{"formula": "antifluorite Li2Te", "case": "2 GPa", "xc": "HSE06@PBE", "calculated lowest direct bandgap [eV]": 4.322}
{"formula": "WMoTe4", "sg": "P-6m2", "case": "at 1 GPa", "xc": "DFT (LDA)", "calculated energy band gap [eV]": 0.60}
{"formula": "PdPtTe2", "sg": "R3m", "xc": "DFT-PBEsol", "density of electronic states g(E) within roughly 0.2 eV on either side of the Fermi level [states/eV per atom]": 0.518, "average Fermi velocity [10⁵ m/s]": 7.464}
{"formula": "Pt3Pd4NiSi8", "sg": "Pm, #6", "case": "uniaxially strained by -1.5% along [100]", "xc": "DFT (LDA)", "a [Å]": 5.410, "length of lattice vector b [Å]": 3.515, "unit cell dimension c [Å]": 11.87, "crystal density [g/cm^3]": 9.522, "mean NN distance [Å]": 2.380, "shortest Pt–neighbor distance in the first coordination shell [Å]": 2.355}
{"formula": "SnSiGe2O8", "sg": "P-1, #2", "case": "biaxially strained by +1% in the (001) plane", "xc": "SevenNet-0 (machine-learned potential)", "total energy per atom referenced to zero strain [meV per atom]": 2.169, "average in-plane stress (σ_xx + σ_yy)/2 (tensile > 0) [GPa]": 3.418}
{"formula": "Cd2HgZnS4", "sg": "P3m1", "xc": "SevenNet-0 (machine-learned potential)", "bulk elastic modulus [GPa]": 54}
{"formula": "CoRuGeSi", "sg": "Pmn21", "xc": "MACE-MPA-0 (machine-learned potential)", "bulk elastic modulus [GPa]": 164}
{"formula": "ZrNbO4", "sg": "P-4m2, #115", "case": "biaxially strained by +1.5% in the (001) plane", "xc": "revPBE", "remark": "doubtful: the average over energy may be far from the value at the Fermi level itself, and can even change the other way", "density of electronic states g(E) within roughly 0.2 eV on either side of the Fermi level [states/eV per atom]": 0.650}
{"formula": "cubic SrSnO3", "sg": "Pm-3m", "case": "+1% uniaxial strain along [111]", "xc": "TPSS", "atomic volume [Å³ per atom]": 13.7, "experiment": "unstrained SrSnO3 (Pnma): volume = 13.13 Å³/atom (diffraction)"}
{"formula": "TaNbTe5", "sg": "Pm, #6", "xc": "PET-OMAD-S (machine-learned potential)", "remark": "without LO-TO splitting", "maximum zone-center phonon frequency (no LO-TO splitting) [cm^-1]": 228}
{"formula": "delta-AuSn", "sg": "P63/mmc, #194", "case": "biaxially strained by +3% in the (10-10) plane", "xc": "DFT-r2SCAN", "density of electronic states g(E) within roughly 0.2 eV on either side of the Fermi level [states/eV per atom]": 0.327, "average Fermi velocity [10⁵ m/s]": 11.48, "average in-plane stress (σ_xx + σ_yy)/2 (tensile > 0) [GPa]": 2.543}
{"formula": "Pr6Ni6P17", "sg": "I-43m", "xc": "DFT-PBE", "atomic volume [Å³ per atom]": 17.9}